Crystal, Symmetry, Case, Method, Remark, Result, experiment
Ir2Ni, Pnma, "(0 0 1) surface plane, 3.9 Å thin film", r2SCAN, -, E_surf 2.40 J/m², -
ZrPtPdIn, F-43m, "(1 1 0) surface plane, 4.6 Å thin film", HSE06, doubtful: it includes the strain energy of another functional's geometry, E_surf 1.37 J/m², -
Ag2Cu4Al, R3m, "Ni substituting for Cu (site 3 of 4), Ni doping level: 25%", BLYP, doubtful, cell spin magnetic moment 0.219 μB; largest on-site spin moment 0.213 μB, -
Ti6PdSn, Pm-3, "neutral Sn vacancy, 32-atom cell, from the pure elements", PET-OMat-S (machine-learned potential), -, energy of formation 3.62 eV, -
scheelite-type yttrium orthovanadate, I41/a, "Ge substituting for vanadium, Ge doping level: 25%", HSE06, -, calculated largest spacing between adjacent energy levels near the Fermi level 3.879 eV; calculated highest occupied to lowest unoccupied eigenvalue gap 0.000 eV; cell spin magnetic moment 1 μB; largest on-site spin moment 0.184 μB, undoped YVO4 (I41/amd): band gap 3.5 eV
Sr3MgIn2, P4/mmm, "(1 1 0) surface plane, 11.5 Å thin film", HSE06, -, WF 2.82 eV, -
RbAgBr3, I4/m, "neutral Ag vacancy (site 1 of 2), 30-atom cell", PBEsol, -, average DOS within approximately ±0.4 eV of the Fermi level 0.361 states/eV per atom, -
chalcopyrite copper gallium telluride, -, "Ru substituting for Cu, 1/10 substitution", GW (G0W0@r2SCAN), -, calculated largest spacing between adjacent energy levels near the Fermi level 0.694 eV; calculated highest occupied to lowest unoccupied eigenvalue gap 0.694 eV, undoped CuGaTe2 (I-42d): band gap 1.2 eV
Mn2Co21B6, Fm-3m, "Al substituting for B, 1/6 substitution", HSE06, -, average DOS within approximately ±0.4 eV of the Fermi level 0.291 states/eV per atom; spin polarisation of the electronic states near the Fermi level -27.93 %; cell spin magnetic moment 42.63 μB; largest on-site spin moment 3.919 μB, -
tantalum dioxide, I41/a, "Nb substituting for Ta, 1/8 substitution", LDA, doubtful: it includes the strain energy of another functional's geometry, substitution energy 0.40 eV, -
In4TeS3, Fmm2, -, HSE06, -, calculated Eg 0.52 eV, -
CrZn7Ir, Imm2, -, PBEsol, -, calculated Eg 0.00 eV, -
Na2CdBr4, Cmmm, "neutral antisite Cd on the Na sublattice, 28-atom supercell", r2SCAN, -, "avg. 1NN radial relaxation around the defect (+ outward, − inward) 0.073 angstrom; maximum host-atom displacement 0.084 angstrom", -
HfCrAl4, Pmma, -, PBEsol, -, magnetic moment 0.17 Bohr magnetons per atom, -
Hf2V2C3, C2/m, "Y substituting for Hf, 1/10 substitution", r2SCAN+SOC, doubtful: it includes the strain energy of another functional's geometry, substitution energy 1.37 eV, -
RhNi2Zn3, P4/mmm, "(1 0 1) surface plane, 8.3 Å thin film", r2SCAN, -, average DOS within approximately ±0.2 eV of the Fermi level 0.516 states/eV per atom, -
SrPd3CuB, P6/mmm, "Fe substituting for Pd, 1/18 substitution", r2SCAN, -, average DOS within approximately ±0.4 eV of the Fermi level 0.310 states/eV per atom; spin polarisation of the electronic states near the Fermi level -8.23 %; cell spin magnetic moment 2.09 μB; largest on-site spin moment 2.448 μB, -
Zr3TiS8, R-3m, "sheet, 3 layers thick", r2SCAN+D3(BJ), -, energy of cleavage 0.35 J/m², -
MgLaNO, Pca21, "Sb substituting for Mg, 1/8 substitution", r2SCAN, -, cell spin magnetic moment 1 μB; largest on-site spin moment 0.068 μB, -
CaLa4Y, P4/mmm, -, HSEsol, -, average DOS within approximately ±0.2 eV of the Fermi level 1.116 states/eV per atom, -
Hf4CoBi2, I4/mcm, -, r2SCAN+rVV10, -, V/N 22.0 A^3/atom, -
V4Fe4Ir5, I4/m, -, PBEsol, -, V/N 12.5 A^3/atom, -
Ba2RhPdGa, P4/nmm, -, HSE06, doubtful, average DOS within approximately ±0.2 eV of the Fermi level 0.344 states/eV per atom, -
Ba3Zn2Pb4, C2/m, -, PBEsol, -, E_form -0.44 eV/atom, -
TiMnCoSn, F-43m, "neutral antisite Mn on the Co sublattice, 32-atom supercell", r2SCAN, -, "avg. 1NN radial relaxation around the defect (+ outward, − inward) 0.031 angstrom; maximum host-atom displacement 0.057 angstrom", -
Sr2CoNbO6, Fm-3m, "neutral Co-on-Nb antisite, 40-atom cell", r2SCAN, doubtful, cell spin magnetic moment 10 μB, -
Rb2In2As2O, C2/m, -, MACE-MPA-0+D3(BJ) (machine-learned potential), -, V/N 26.6 A^3/atom, -
Rb2PtH4, P42/mnm, -, r2SCAN, -, lattice parameter a 5.866 angstrom; c-axis lattice parameter 8.419 angstrom, -
TaNbC2, P-6m2, "neutral Nb self-interstitial, 32-atom supercell, referenced to the pure elements", PET-OMat-S (machine-learned potential), -, energy of formation 3.68 eV, -
Sc2RuZn2, I4/mmm, "(110) surface, 9.1 Å film", HISS, -, average DOS within approximately ±0.2 eV of the Fermi level 0.304 states/eV per atom, -
Hf3Ge2, P4/mbm, "Ni substituting for Hf (4-fold site), 1/18 substitution", optB88-vdW, -, average DOS within approximately ±0.4 eV of the Fermi level 0.661 states/eV per atom, -
wolframite-type gallium tantalate, P2/c, "Te substituting for Ga, 1/4 substitution", r2SCAN, -, "lattice parameter a 4.683 angstrom; length of lattice vector b 5.638 angstrom; c-axis lattice parameter 5.099 angstrom; ⟨dNN⟩ (dopant site, 6-fold coordination) 2.133 angstrom; lattice volume change on a per-atom basis 5.831 %", -